Calculated properties

Calculations on Ti2IrAl (P4/mmm) with DFT (PBEsol) (remark: without LO-TO splitting) yield an ω_max(Γ) of 323 cm^-1.

Measurements on AlN (F-43m) find a highest zone-centre phonon of 646 cm⁻¹ (film, infrared spectroscopic ellipsometry). Calculations on AlN (F-43m) with PET-OMat-S+D3(BJ) (machine-learned potential) (remark: without LO-TO splitting) yield an ω_max(Γ) of 655 cm^-1.